First-principles data

Within r2SCANh, Fr₂KBiH₂F₄ [I4/mmm] is found to have a computed smallest direct gap of 3.485 eV.
Sn₂Mg₂S₃Se [Pmm2] was studied in HSE, where its computed smallest direct gap equals 0.813 eV.
Ga4Al3PAs6 [R3m] (+1.5% uniaxial strain along [0001]) was studied in DD-r2SCANH, where its computed smallest direct gap equals 1.803 eV.
Measurements on unstrained PbSe0.5Te0.5 (alloy, Fm-3m) find a band gap of 0.3 eV (300 K, optical gap). Within HSE, Pb₂SeTe [P4/nmm] ((001) plane strained biaxially by +0.8%) is found to have a computed smallest direct gap of 0.868 eV, an energy relative to the unstrained cell of 1.575 meV/atom and a mean in-plane stress, positive in tension of 0.964 GPa.